LDA gives Tm4MgHgS8 (space group F-43m) a largest spin moment on one atom of 1.595 μB.

Experiment gives unstrained MnO2 (rutile, P42/mnm) an ordered moment of 2.34 μB (for Mn, neutron scattering). PBE+U predicts that R-MnO2 (+1.5% biaxial strain in the (001) plane) has a largest spin moment on one atom of 2.913 μB.

Experimentally, unstrained NiF2 (rutile, P42/mnm) has an ordered moment of 2 μB (for Ni). PBE gives rutile NiF2 (space group P42/mnm) (-1.6% biaxial strain in the (001) plane) a largest spin moment on one atom of 1.639 μB.

PBE+U predicts that AgMnTi2F11 (space group C2/m) has a largest spin moment on one atom of 4.680 μB.

PBE+U predicts that SrTlMnO3 (space group Cmce) has a largest spin moment on one atom of 3.930 μB.

PBE gives Sr2TiMnO6 (space group P4/mmm) (remark: not the ground state) a largest spin moment on one atom of 2.558 μB.

r2SCAN predicts that a 2D sheet of MnBr2 (on the lattice of MnCl2) has a largest spin moment on one atom of 4.495 μB.

PBE+U gives SrNi2Mn2O8 (space group R-3) a largest spin moment on one atom of 1.850 μB.

PBE predicts that cubic CaVO3 (space group Pm-3m) (remark: doubtful) has a largest spin moment on one atom of 0.000 μB and a spin polarisation near the Fermi level of 8.22 %.

PBE+U predicts that V2CrO3F3 (space group P21) has a largest spin moment on one atom of 2.980 μB.

PBEsol predicts that epsilon-LiV2O5 has a largest spin moment on one atom of 0.346 μB.

PBE gives MnSnO3 (space group R3c) a largest spin moment on one atom of 4.234 μB.

Measurements on unstrained LiCrS2 (P-3m1) find an ordered moment of 2.26 μB (for Cr, by neutron scattering). r2SCAN gives LiCrS2 (space group C2/m) (+1% uniaxial strain along [001], other dimensions held) a largest spin moment on one atom of 2.875 μB.

PW91 gives NaLiTiCoO4 (space group Cm) a largest spin moment on one atom of 2.520 μB.

r2SCAN predicts that TlNiGaF6 (space group P-31c) has a largest spin moment on one atom of 1.790 μB.

When unstrained MnAl (τ, P4/mmm) is measured, the ordered moment is 1.94 μB (for Mn). RPBE predicts that MnAl (space group Pm-3m) (on the lattice of MnZn) has a largest spin moment on one atom of 2.770 μB.

In the lab, MnFe2O4 (spinel, Fd-3m) shows an ordered moment of 4.6 μB (for Mn, 4.2 K, tetrahedral A-site average, about 81% Mn, rest Fe, neutron diffraction). PBEsol predicts that MnFe2O4 (space group F-43m) (remark: doubtful) has a largest spin moment on one atom of 3.243 μB.

PBEsol predicts that Cu2FeSiTe4 (space group Fmm2) (+1.6% biaxial strain in the (001) plane, other dimensions held) has a largest spin moment on one atom of 2.849 μB, an energy relative to the unstrained cell of 4.779 meV/atom and a mean in-plane stress, positive in tension of 1.929 GPa.

r2SCAN gives PdNiAg2 (space group Pmmm) (-0.8% biaxial strain in the (010) plane) a largest spin moment on one atom of 0.810 μB.

Measurements on CuCrO2 (R-3m) find an ordered moment of 2.8 μB (for Cr, give or take 0.2, the largest moment of an elliptical helix, at 5 K, by neutron diffraction, on a single crystal). PBE gives CuCrO2 (space group C2/m) (on the lattice of PdCrO2) a largest spin moment on one atom of 2.705 μB.

PBE gives HfMn6Ge6 (space group P6/mmm) a largest spin moment on one atom of 2.120 μB.

HSE06 predicts that Ba4AlFeNb2O12 (space group Amm2) has a largest spin moment on one atom of 4.196 μB.

PBE+D3(BJ) predicts that ReSTe (space group P-6m2) (at 4 GPa) (remark: doubtful) has a largest spin moment on one atom of 0.472 μB.

As measured, LiNi0.5Mn1.5O4 (cation-ordered cubic spinel, P4332) has an ordered moment of 2.8 μB (for Mn, 5 K, neutron powder diffraction). r2SCAN predicts that Li2NiMn3O8 (space group R-3m) has a largest spin moment on one atom of 2.940 μB.